Computed values

AlGa₄P₅ in R3m, -2.25% (0001) biaxial strain; LDA; strain normal to the (0001) plane: 1.147 %
Mn2FeTe3 in R-3c, at 4 GPa; PBEsol; density of states within about 0.4 eV of the Fermi level: 1.072 states/eV per atom; spin polarisation near the Fermi level: -28.63 %; largest spin moment on one atom: 1.991 μB
Ba₂LaO₆Ta in R3̄, external pressure of 16 GPa; PBE0@PBE; calculated smallest direct gap: 6.399 eV
GeO₄Ti in P4̄2₁m; revTPSS; calculated band gap: 1.65 eV
zinc-blende AlP in F-43m; PBEsol; mean electron mass: 0.32 m_e
TiSn3S6Se2 in Cm; MACE-MPA-0 (machine-learned potential); shear modulus (Hill average): 20.94 GPa; Young's modulus (Hill average): 52.79 GPa
AgCl₆InKRb in F4̄3m; PBEsol; calculated band gap: 0.76 eV
MoPt2-type Pt₂V; r2SCAN; volume: 14.4 Å³/atom; vs measured: volume = 14.39 Å³/atom (diffraction)
HNa₂O₄P in P2₁, +0.5% [010] uniaxial strain; PBEsol; volume: 11.4 Å³/atom
InO₃Sc in Pm3̄m; revPBE; energy of formation: -1.76 eV/atom
InN₅Sc₄ in R3̄m, +1% axial strain along [112̄0] at fixed cross-section; PET-OMAD-S (machine-learned potential); energy relative to the unstrained cell: 1.406 meV/atom; uniaxial stress, positive in tension: 3.907 GPa
BaO₆SrTi₂ in Fm3̄m; HSEsol; calculated band gap: 3.22 eV; vs measured: Ba0.5Sr0.5TiO3 (alloy, Pm-3m): optical gap = 3.2 eV (film, spin-coated at 8000 rpm on Si(100), annealed 850 C, reflectance Tauc plot)